Au1 Ge1 Mg1 Si1 Sr1 (space group C222₁, orthorhombic) | PBEsol | longitudinal acoustic velocity (polycrystalline average) 4.374 km/s | transverse elastic wave velocity in the polycrystal 2.549 km/s | Debye temperature from elastic constants 307.1 K
As1 B4 N2 P1 (space group Pmm2, orthorhombic) | PET-MAD-S 1.6 (machine-learned potential) | lowest zone-centre optic mode frequency (negative when imaginary) 213.7 cm-1
P2 Si1 Sr1 (space group I4̄2d, tetragonal) | PET-OMat-S (machine-learned potential) | G_H 24.25 GPa | Hill Young's modulus E_H 62.95 GPa | elastic modulus C11 129.9 GPa | elastic modulus C12 49.89 GPa | elastic modulus C13 33.48 GPa | elastic modulus C33 46.40 GPa
La2 Mg1 O6 Ti1 (space group R3̄, rhombohedral) | PBEsol | cell volume per atom 12.0 Å³ per atom; vs expt.: La2 Mg1 O6 Ti1 (P21/c): volume = 12.10 Å³/atom (diffraction)
ordered Cs₀.₅K₀.₅NaSe (space group P4mm, tetragonal) | r2SCAN | average electron effective mass 0.28 m0
ordered In₀.₅Al₀.₅Se (space group Cc, monoclinic) | mBEEF | hole effective mass (harmonic mean over directions) 0.653 m0
Al2 Ti1 (space group Cmcm, orthorhombic) | LAK | electronic DOS in a window of about ±0.2 eV centered on the Fermi energy 0.666 states/eV per atom
Al1 N2 Y1 (space group P3m1, trigonal), +3% uniaxial strain along [1-100] | QSGW | calculated lowest direct band-gap energy E_dir 3.965 eV
Al1 Rh2 Zn1 (space group Fm3̄m, cubic), +2% uniaxial strain along [001], other dimensions held | r2SCAN | electronic DOS in a window of about ±0.2 eV centered on the Fermi energy 0.273 states/eV per atom | mean Fermi velocity ⟨v_F⟩ 7.981 10⁵ m/s | strain energy 5.113 meV/atom | σ (uniaxial, tension positive) 6.031 GPa
Au1 Pt3 Zn4 (space group P4/mmm, tetragonal) | LDA | cell volume per atom 13.9 Å³ per atom
Al1 O4 W1 (space group Cmmm, orthorhombic), +1.2% biaxial strain in the (010) plane | mBEEF | calculated bandgap 0.00 eV
Cd1 Ir2 Sn2 (space group P3̄m1, trigonal), +3% biaxial strain in the (0001) plane, other dimensions held | HSE06 | calculated bandgap 0.00 eV
Ag3AsS2Te2 (space group C2), on the lattice of Ag3SbS2Te2 | HSE06 | calculated lowest direct band-gap energy E_dir 0.664 eV
As1 La1 Zn1 (space group P6₃/mmc, hexagonal) | PET-MAD-S 1.6 (machine-learned potential) | G_H 25.46 GPa | Hill Young's modulus E_H 67.96 GPa | elastic modulus C11 104.2 GPa | elastic modulus C12 71.82 GPa | elastic modulus C13 46.90 GPa | elastic modulus C33 87.64 GPa
Au3 F2 H4 Li3 (space group Cm, monoclinic) | HSE06 | mass density 7.663 g/cm³ | avg. NN distance r_NN 1.729 Å | lattice parameter a 5.600 Å | b-axis length 9.534 Å | unit-cell parameter c 5.596 Å | conventional-cell β 108.5 degrees
As1 O6 P1 Sn1 (space group P312, trigonal) | PBEsol | formation enthalpy -1.58 eV per atom
ordered Hf₀.₅Zr₀.₅O₂ (space group I4̄m2, tetragonal), at 2.5 GPa | GLLB-SC | calculated bandgap 7.25 eV
Al4AsSb3 (space group P-4m2), +2% uniaxial strain along [100] | PET-MAD-S 1.6 (machine-learned potential) | strain energy 2.669 meV/atom | σ (uniaxial, tension positive) 1.554 GPa
Cu2 Mo1 Ni1 (space group P4mm, tetragonal) | PBEsol | ρ(300 K) 17.8 μΩ·cm
Al2 Ru3 Ta1 (space group P4/mmm, tetragonal) | r2SCAN+SOC | cell volume per atom 14.2 Å³ per atom
Mo3 S3 Se2 Te1 (space group Cm, monoclinic) | r2SCAN+D3(BJ) | hole effective mass (harmonic mean over directions) 0.923 m0
Ca1 Cl4 Na2 (space group C2/m, monoclinic) | MACE-MPA-0 (machine-learned potential) | lowest zone-centre optic mode frequency (negative when imaginary) 54.79 cm-1
Cu2ZnPbSe4 (space group I-4), at 6 GPa | PBEsol | cell volume per atom 21.6 Å³ per atom
Au2 Bi1 In2 Sb1 (space group P4̄m2, tetragonal), +1% biaxial strain in the (001) plane | r2SCAN | electronic DOS in a window of about ±0.2 eV centered on the Fermi energy 0.341 states/eV per atom | strain energy 1.416 meV/atom | average in-plane normal stress (+ tensile, − compressive) 0.923 GPa